With r²SCAN+D3(BJ), we obtain for rocksalt erbium monoarsenide a calculated band gap of 0.00 eV. With rev-vdW-DF2, we obtain for In3GaTe2Se2 (P3m1, trigonal) (+2.4% biaxial strain in the (0001) plane) an energy relative to the unstrained cell of 7.149 meV/atom and a mean in-plane stress, positive in tension of 1.446 GPa. Calculations on Ti2Sn3S10 (C2/m, monoclinic) (+1.5% uniaxial strain along [010]) with PBE+D3(BJ) yield a longest distance from S to its first shell of neighbours of 2.622 Å and a mean transverse strain of -0.401 %. Calculations on Hg2SeTe (R-3m, rhombohedral) with DFT-PBEsol yield a density of states within about 0.2 eV of the Fermi level of 0.601 states/eV per atom and a mean Fermi velocity of 6.263 10⁵ m/s. With rev-vdW-DF2, we obtain for Zr3CN2 (P-3m1, trigonal) a density of states within about 0.2 eV of the Fermi level of 0.311 states/eV per atom. Calculations on W2MoO9 (P-3m1) with DFT-PBE (remark: doubtful: it includes the strain energy of another functional's geometry) yield an energy of formation of -2.07 eV per atom. With DFT (LDA), we obtain for nickel monogermanide (P63/mmc, hexagonal) a volume of 13.3 Å³ per atom. Measurements on NiGe (Pnma) find a volume of 13.40 Å³/atom (diffraction). Calculations on Pb3STe2 (I4/mmm, tetragonal) with DFT-PBE yield an energy of formation of -0.40 eV per atom.